First-principles data

formula	space group	case	measured	theory	result
Be2PoTe	P-4m2, No. 115	-	-	Slack's formula on r2SCAN+rVV10's elastic constants	lattice thermal conductivity at 300 K by Slack's formula 13.4 W/(m K)
Ca3Sc4O8	R-3m	-	-	r²SCAN	net moment 0.00 μB/atom
CsYP2Se6	P312, No. 149	(0001) facet	-	r2SCAN+rVV10	surface energy 0.19 J/m2
cubic perovskite SrVO3	-	-	volume = 11.32 Å³/atom (diffraction)	GGA-PBEsol	volume 11.1 Å³/atom